LiGaSe2(11-20) surface in R3m (16.2 Å thick film) was studied in DFT-PBE, where its surface formation energy equals 0.2 J m-2.
Within PBE+D3(BJ), the point defect Te_Br in ordered CsCl0.5Br0.5 in P4/mmm (+1.2% biaxial strain in the (001) plane, 1/8 doping) (remark: doubtful: it includes the strain energy of another functional's geometry) is found to have a substitution energy of 3.5 eV.
AlIn2GaAs4 in P-42m was studied in PBEsol+D3(BJ), where its heat of formation equals -0.2 eV atom⁻¹.
The (010) surface of Ti2HfCN2 in Imm2 (6.5 Å film) was studied in PET-OMAD-S (machine-learned potential), where its surface formation energy equals 1.7 J m-2.
Within DFT-PBEsol, ordered W0.5Mo0.5N(11-20) surface in P3m1 (8.7 Å thick film) is found to have an E_vac − EF of 4.2 eV.
Within rev-vdW-DF2, TiVCN in P4/mmm is found to have a density of states within about 0.4 eV of the Fermi energy of 0.535 states/eV per atom.
Within MS2, the point defect Al_Cd in ordered Mg0.5Cd0.5S in R-3m (substituted fraction x = 1/7) (remark: doubtful: it includes the strain energy of another functional's geometry) is found to have a substitution energy of -0.1 eV.
Within PBE+rVV10L, TiO2(001) surface in Pnma (9.1 Å thick film) is found to have a conduction band minimum below the vacuum level of 4.2 eV. Measurements on TiO2 (rutile, P42/mnm) find an electron affinity of 4 eV (single crystal, vacuum-reduced n-type, derived using Au work function 4.9 eV, Au Schottky barrier height).
The point defect Vac_Y× in AgYO2 in P63/mmc (cell size N_atoms = 32) was studied in DFT-PBEsol, where its total magnetic moment per cell equals 2.997 μB and its largest single-site spin moment (m_max) equals 0.258 μB.
The point defect Li_i× in Cd6S5Se in P3m1 (cell size N_atoms = 36) was studied in DFT-PBEsol, where its largest displacement of a host atom equals 0.223 angstrom.
Within RPBE, ordered Ga0.6Al0.4As(100) surface in Imm2 (8.1 Å thick film) is found to have an IP of 5.1 eV.
Within BLYP, the point defect Vac_Sn× in TiSn3S8 in R-3m (relative to the pure elements, supercell of 24 atoms) (remark: doubtful: it includes the strain energy of another functional's geometry) is found to have an E_f of 1.4 eV.
Within DFT (LDA), NiZnSn2(11-20) surface in P-3m1 (4.2 Å thick film) (remark: doubtful: it includes the strain energy of another functional's geometry) is found to have a surface formation energy of 1.1 J m-2.
Within vdW-DF, ordered Mg0.25Zn0.75O(11-20) surface in P3m1 (4.9 Å thick film) is found to have a theoretical band gap of 2.2 eV. When Mg0.25Zn0.75O (alloy, P63mc) is measured, the band gap is 3.83 eV (film, optical absorption).
The point defect Vac_O× (5-fold site) in LiCo2O4 in P2/m (cell size N_atoms = 28) was studied in DFT-PBE, where its mean outward relaxation of the nearest neighbours around the defect equals 0.070 angstrom and its largest displacement of a host atom equals 0.355 angstrom.
Within DFT-PBE, In4NSbAs2 in P1 is found to have a V/N of 28 Å3/atom.
AgInS2(110) surface in Pna21 (10.6 Å thick film) was studied in r²SCAN+rVV10, where its IP equals 6.1 eV.
Hf2Ag in I4/mmm was studied in DFT-PBEsol, where its density of states within about 0.4 eV of the Fermi energy equals 0.490 states/eV per atom.
Within revPBE, TaNbO5 in Pmc21 is found to have a heat of formation of -2.6 eV atom⁻¹.
Hf2ZrNbO8 in C222 was studied in DFT-PBE, where its density of states within about 0.4 eV of the Fermi energy equals 0.322 states/eV per atom.
ordered GaSe0.25S0.75 in Cm was studied in r²SCAN+rVV10 (remark: doubtful), where its me* equals 0.25 m_e.
Within PET-OMAD-S (machine-learned potential), PbSnSSe in R3m is found to have a lowest zone-center optical phonon frequency (negative if imaginary) of 39.92 cm⁻¹.
BaPb3(0001) surface in R-3m (22.9 Å thick film) was studied in SevenNet-l3i5 (machine-learned potential), where its surface formation energy equals 0.1 J m-2.
NiCu3(11-20) surface in R-3m (3.7 Å thick film) was studied in DFT-PBE, where its net magnetization equals 0.1 μB/atom.
Within PET-MAD-S 1.6 (machine-learned potential), Li2ZnGe(110) surface in F-43m (10.8 Å thick film) is found to have a surface formation energy of 0.8 J m-2.
YScO3 in Pnma was studied in DFT-PBEsol, where its theoretical band gap equals 4.5 eV. In experiments on YScO3 (amorphous), the band gap is 6.0 eV (film).
Within DFT-PBE, TaTiGeSi3 in C2 is found to have a mean nearest-neighbour (NN) distance of tantalum for a coordination number of 10 of 2.732 angstrom.
ordered In0.5Ga0.5Se0.5Te0.5 in Cm was studied in optB88-vdW, where its theoretical Eg^dir equals 0.214 eV.
The point defect P_C (next to 3 Si and 1 Sn) in ordered SnSi1.5Ge0.5C2 in P3m1 (substituted fraction x = 1/16) was studied in DFT-PBE, where its substitution energy equals -0.7 eV.
A sheet of ZrSnS2Se2 in P2/m (1 ML) was studied in PBE+D3(BJ), where its average distance from each atom to its closest neighbor equals 2.620 angstrom, its height difference Δz between the highest and lowest atoms equals 3.263 angstrom, its lattice parameter a equals 3.705 angstrom and its length of lattice vector b equals 6.564 angstrom.
Within LAK, ordered AlSb0.5As0.5 in P-4m2 is found to have a theoretical band gap of 1.3 eV.
Sb2POCl in P4/nmm was studied in DFT-PBEsol, where its lattice parameter a equals 3.879 angstrom, its lattice parameter c equals 13.62 angstrom, its mass density equals 5.282 g/cm³, its average distance from each atom to its closest neighbor equals 2.548 angstrom and its min. internuclear distance equals 2.265 angstrom.